{"compound": "beta-Sn₃N₄", "space_group": "P6₃/m", "system": "(0001) plane strained biaxially by -1%", "method": "r2SCAN meta-GGA", "strain-induced change in total energy [meV/atom]": 2.681, "mean in-plane stress (negative in compression) [GPa]": -2.327}
{"compound": "Si₅C₃Ge₂", "space_group": "R3m", "method": "GGA-PBEsol", "mean atomic volume [Å³ per atom]": 13}
{"compound": "InGaAlSb₃", "space_group": "Imm2", "system": "(100) plane strained biaxially by -1%", "method": "PET-OMat-S (machine-learned potential)", "mean atomic volume [Å³ per atom]": 32}
{"compound": "CoAg", "space_group": "Fdd2", "method": "GGA-PBE", "mean atomic volume [Å³ per atom]": 14}
{"compound": "Cu₄SnSiO₈", "space_group": "P2/m", "system": "(001) plane strained biaxially by -1.5%", "method": "r2SCAN meta-GGA", "remark": "doubtful: the average over energy may be far from the value at the Fermi level itself, and can even change the other way", "near-Fermi-level density of states (DOS, window half-width ≈ 0.4 eV) [states/eV per atom]": 0.497}
{"compound": "rhombohedral BaTiO₃", "system": "(0001) plane strained biaxially by +2%", "method": "GGA-PBE", "strain-induced change in total energy [meV/atom]": 8.170, "mean in-plane stress (negative in compression) [GPa]": 4.876}
{"compound": "WMoSSe₃", "space_group": "P3m1", "system": "[11̄00], [112̄0] shear strain component = +4.5%", "method": "GW (G₀W₀@LDA)", "remark": "doubtful", "theoretical minimum direct energy gap [eV]": 1.393}
{"compound": "CaSnO₂", "space_group": "P4mm", "method": "rev-vdW-DF2", "formation energy [eV atom⁻¹]": -2.2}
{"compound": "CuGaS₂", "space_group": "P4/mmm", "method": "PET-OMat-S (machine-learned potential)", "wavenumber of the lowest-lying optical phonon at the Brillouin zone centre (negative if imaginary) [cm⁻¹]": 51.15}
{"compound": "Cu₆GaBi", "space_group": "P6̄m2", "system": "(0001) plane strained biaxially by +0.5%", "method": "GGA-PBE", "near-Fermi-level density of states (DOS, window half-width ≈ 0.2 eV) [states/eV per atom]": 0.306, "mean in-plane stress (negative in compression) [GPa]": 0.469}
{"compound": "GeSi₃", "space_group": "Pm", "system": "(001) plane strained biaxially by -1.5%", "method": "Tersoff (force field)", "mean atomic volume [Å³ per atom]": 20}
{"compound": "β-Si₃N₄", "space_group": "P6₃/m", "system": "uniaxial strain ∥ [11̄00]: -2.4%", "observed": "unstrained Si3N4 (P63/m): volume 10.40 Å³/atom (295 K, diffraction)", "method": "PET-OMat-S (machine-learned potential)", "mean atomic volume [Å³ per atom]": 10}
{"compound": "Mg₂SSe", "space_group": "P4̄m2", "method": "HSE06 hybrid DFT", "theoretical minimum direct energy gap [eV]": 3.841}
{"compound": "Sn₂GeSiO₆", "space_group": "R3", "method": "GGA-PBEsol", "harmonic mean of the directional hole effective masses [m_0]": 0.489}
{"compound": "Sc₂GaAlO₆", "space_group": "P6̄m2", "system": "uniaxial strain ∥ [0001]: +1.6%", "method": "HSE06 hybrid DFT", "theoretical minimum direct energy gap [eV]": 5.027}
{"compound": "Ni₃In₂PBr", "space_group": "R3m", "system": "(0001) plane strained biaxially by +2%", "method": "PET-OMat-S (machine-learned potential)", "mean atomic volume [Å³ per atom]": 18}